Simulation summary

Crystal; Symmetry; System; Theory; Remark; V/N [A^3/atom]; experiment
Ga7N2P5; R3m; +1.5% biaxial strain in the (0001) plane; GGA-PBEsol; -; 17.9; -
Cd4Hg2S3Se3; P3m1; -; GGA-PBEsol; -; 26.6; -
Li2CuIn; Fm-3m; -; r²SCAN; -; 15.2; -
HfSiC2; P3m1; -; GGA-PBE; -; 13.3; -
4H-silicon carbide; -; under biaxial strain of -3.6% in the (0001) plane; GFN1-xTB (tight binding); -; 10.7; unstrained SiC (R3m): volume = 10.35 Å³/atom (diffraction)
rutile SnO2; P42/mnm; +1.2% biaxial strain in the (110) plane; r2SCAN+D3(BJ); -; 12.2; unstrained SnO2 (P42/mnm): volume = 11.91 Å³/atom (diffraction)
hafnium titanate (HfTiO4); I-4m2; under biaxial strain of +1% in the (110) plane; LDA; -; 12.4; -
Cd5HgS6; P-3m1; -; MACE-MPA-0 (machine-learned potential); -; 21.1; -
ScCu2InO4; C2/m; under biaxial strain of -4.5% in the (010) plane; GGA-PBEsol; -; 12.6; -
beta-Ta; P42/mnm; -0.5% biaxial strain in the (001) plane; SevenNet-0 (machine-learned potential); -; 18.7; unstrained Ta (P-421m): volume = 18.44 Å³/atom (295 K, diffraction)
ScSi2NbO8; I-4m2; -; GGA-PBE; -; 10.6; -
NiAs-type platinum monobismuthide; P6_3/mmc; -; PET-OMat-S (machine-learned potential); -; 23.6; volume = 22.13 Å³/atom (diffraction)
WHfO4; Pnc2; -; GGA-PBEsol; -; 11.6; -
Ti4SiGe3; Cm; -; GGA-PBE; -; 17.5; -
Sr2PbTiO6; P4/mmm; -; SevenNet-l3i5 (machine-learned potential); -; 14.0; -
Mn6AlIn; Pm-3; -; SevenNet-l3i5 (machine-learned potential); -; 12.5; -
Li2Sn; Fm-3m; -; optB86b-vdW; -; 23.4; -
ZrWMo2N4; P-3m1; under biaxial strain of -0.5% in the (11-20) plane; SevenNet-l3i5 (machine-learned potential); -; 10.8; -
InAl5N6; Cm; -1% uniaxial deformation along [100]; PET-OMAD-S (machine-learned potential); -; 11.2; -
Pb5C3Ge2; R3m; -; PET-OMat-S (machine-learned potential); -; 24.1; -
SnSi2Ge3; C222_1; -; PET-MAD-S 1.6 (machine-learned potential); -; 23.6; -
Mg2Cd3Te5; R3m; -; PET-MAD-S 1.6 (machine-learned potential); -; 34.6; -
SnSi3C2Ge2; Pmm2; under biaxial strain of -2.4% in the (100) plane; PET-MAD-S 1.6 (machine-learned potential); doubtful: it relaxed to a cell whose proportions differ from the given one's by over 8%; 16.0; -
Ag2H; P-3m1; -; LDA; -; 11.7; -